Calculated properties

Crystal & Symmetry & System & lab value & Method & Volume [Å3/atom] \\
\hline
Ag$_7$CuNi$_4$Sn$_4$ & No. 6 & (010) in-plane biaxial strain of -2% & - & DFT-PBE & 16.6 \\
Li2SiO3 & Cmc21 & -1.6% biaxial strain in the (100) plane & unstrained Li2SiO3 (Cmc21): volume = 9.83 Å³/atom (298 K, diffraction) & PET-OMat-S (machine-learned potential) & 9.9 \\